Calculated properties

HSE06 predicts that ZrTiC2 (Pmmn) has a lowest zone-centre optic mode frequency (negative when imaginary) of 195.2 cm⁻¹. PBEsol gives Ti2RuAl3 (P3m1) a computed band gap of 0.0 eV. PET-OMAD-S (machine-learned potential) gives In2AlP2As (P-3m1) a cell volume per atom of 20 Å3/atom. r2SCAN predicts that Sr2ScSbO6 (I4/m) (ε_biax = -0.8% in the (110) plane) has a low-frequency dielectric constant of 19. In the lab, unstrained Sr2ScSbO6 (tetragonal) shows a static permittivity of 12.5 (at 1 MHz). PBEsol gives Y4AgGa (P4/mmm) a lowest zone-centre optic mode frequency (negative when imaginary) of 61.18 cm⁻¹, a ρ_ph(300 K) in the ab plane of 103.6 uOhm cm, a ρ_ph(300 K) along c of 380.4 uOhm cm, an electron-phonon coupling parameter of 1.196 and a conduction-electron mean free path at room temperature of 1.537 nm. PET-OMAD-S+D3(BJ) (machine-learned potential) gives H4SnP2F2 (C2/m) a lowest zone-centre optic mode frequency (negative when imaginary) of 52.83 cm⁻¹. r2SCAN predicts that BaCu2Al (R-3m) (+2.25% strain along the [0001] axis, no transverse cell relaxation) (remark: without LO-TO splitting) has a highest optical phonon frequency at Γ of 314 cm⁻¹. PET-OMat-S (machine-learned potential) predicts that ZrCoNiZn (F-43m) (under uniaxial strain of -0.5% in the [111] direction) has a lowest zone-centre optic mode frequency (negative when imaginary) of 154.2 cm⁻¹. EAM (force field) predicts that Zr5Co (P4/mmm) (+1.5% shear deformation between [100] and [001]) has an E_strain of 0.836 meV per atom and a σ_shear of 0.867 GPa. HSE06 gives CsHO (Cmc21) (-3% biaxial strain in the (001) plane) a lowest zone-centre optic mode frequency (negative when imaginary) of 51.63 cm⁻¹. PBEsol0 predicts that NiWO4 (P2/c) (-2% biaxial strain in the (001) plane) (remark: not the ground state) has a computed band gap of 4.0 eV. Experiment gives unstrained NiWO4 (wolframite, P2/c) a band gap of 2.97 eV. HISS gives Ti3Cu4 (I4/mmm) (under uniaxial strain of +1% in the [001] direction) a total magnetic moment per atom of 0.1 μ_B/atom. r2SCAN gives ScPtLi2 (P4/mmm) (pressurized to 10 GPa) a lowest zone-centre optic mode frequency (negative when imaginary) of 107.2 cm⁻¹. r2SCAN predicts that Co4ZrTaSi4 (Cmmm) (ε_biax = -1.6% in the (001) plane) has a lowest zone-centre optic mode frequency (negative when imaginary) of 101.8 cm⁻¹. r2SCAN predicts that Cu3Sn4 (C2/m) (+1.12% shear deformation between [100] and [010]) has a lowest zone-centre optic mode frequency (negative when imaginary) of 67.20 cm⁻¹. r²SCAN+D3(BJ) predicts that AgZnPO4 (I-4) has a cell volume per atom of 14 Å3/atom. Experiment gives AgZnPO4 (P21/c) a volume of 14.08 Å³/atom (296 K, diffraction). r2SCAN predicts that MoSi2-type Ti2Pd (ε_biax = -4.5% in the (100) plane) has a length of lattice vector c of 9.474 Å, a ρ_calc of 7.324 g/cm3, an average nearest-neighbor distance of 2.700 Å, a shortest Pd–X distance (X in the first shell) of 2.700 Å, a maximum first-shell Pd–neighbour separation r_max of 2.700 Å and an out-of-plane strain ε_⊥ for the (100) orientation of 5.185 %. Experiment gives unstrained Ti2Pd (C11b, I4/mmm) a = 3.09, c = 10.084 Å. PBEsol predicts that Pb2SiGe2 (Cm) has a computed band gap of 0.0 eV. r²SCAN+SOC predicts that Na2LaScSeS3 (Pm) has a cell volume per atom of 24 Å3/atom. OFR2 predicts that Ca3AuAl3Si2 (P-62m) (on the lattice of Ca3NiAl3Si2) has a density of states within about 0.2 eV of the Fermi energy of 0.196 states/eV per atom. MS0 gives Pb2Zn2BiSbF2 (P4mm) a cell volume per atom of 22 Å3/atom. HSE06 gives Y3CuZn2 (P4/mmm) an elastic stiffness constant C33 of 100.0 GPa, an elastic stiffness constant C44 of 39.70 GPa, a Hill-averaged Poisson ratio of 0.272, a polycrystalline P-wave velocity of 4.376 km/s, a transverse elastic wave velocity in the polycrystal of 2.451 km/s and an elastic Debye temperature θ_D of 287.6 K. PET-OMAD-S (machine-learned potential) gives rock-salt NaBr (Fm-3m) a cell volume per atom of 26 Å3/atom. In experiments on it, the volume is 26.64 Å³/atom (diffraction). PET-OMAD-S (machine-learned potential) gives Mg4STe3 (R3m) (remark: without LO-TO splitting) a highest optical phonon frequency at Γ of 353 cm⁻¹.